Computed values

Crystal & Space group & Theory & Volume [Å³ per atom] & measured \\
\hline
monoclinic Pa3LiO8 & C2, no. 5 & HSE06 & 12.7 & - \\
orthorhombic ZrLa2O5 & Pnma, no. 62 & r2SCAN & 15.7 & - \\
rhombohedral InSiSe3 & R-3, no. 148 & r2SCAN & 26.2 & - \\
Rb3GeO3(NH2) & P-1 & r2SCAN & 16.6 & - \\
tetragonal GaIr2CaSi & P4/nmm, no. 129 & r2SCAN & 17.2 & - \\
Cu2HgSnTe2Se2 & C2 & r2SCAN & 27.4 & - \\
tetragonal Cu3Sc & I4/mmm, no. 139 & r2SCAN & 13.9 & - \\
Sn8Ge7IrF48 & Fmmm & r2SCAN0 & 18.1 & - \\
monoclinic Nb4Bi5KO18 & Cm, no. 8 & r2SCAN & 13.9 & - \\
monoclinic WZn7Cd24O32 & Cm, no. 8 & r2SCAN & 15.4 & - \\
y-yttrium disilicate & - & r2SCAN+rVV10 & 12.7 & volume 12.79 Å³/atom (diffraction) \\
Gd3GaN & Pm-3m & r2SCAN & 22.2 & - \\
tetragonal In3Rb2 & I4/mmm, no. 139 & r2SCAN & 38.1 & - \\
monoclinic Cr2Ta2C3 & C2/m, no. 12 & r2SCAN & 11.1 & - \\
cubic AcTe & Fm-3m, no. 225 & r2SCAN+rVV10 & 37.2 & - \\
orthorhombic CuTl2KO2 & Pnnm, no. 58 & r2SCAN+rVV10 & 21.9 & - \\